DFT results

YGaN2 (space group P3m1); DFT (LDA) (remark: without LO-TO splitting); highest phonon wavenumber at q = 0 (without LO–TO splitting) 647 cm⁻¹
GeN₂Zn (space group R3̄m); PET-OMat-S (machine-learned potential) (remark: without LO-TO splitting); highest phonon wavenumber at q = 0 (without LO–TO splitting) 594 cm⁻¹ [experiment: GeN2Zn (Pna21): highest zone-centre phonon = 785.9 cm⁻¹ (single crystal, polarized micro-Raman)]